BaU2S5 (P21/c): theory against experiment

Volume: calculated: DFT-r2SCAN 23.99 Å³/atom | measured: 23.27 Å³/atom (100 K, diffraction)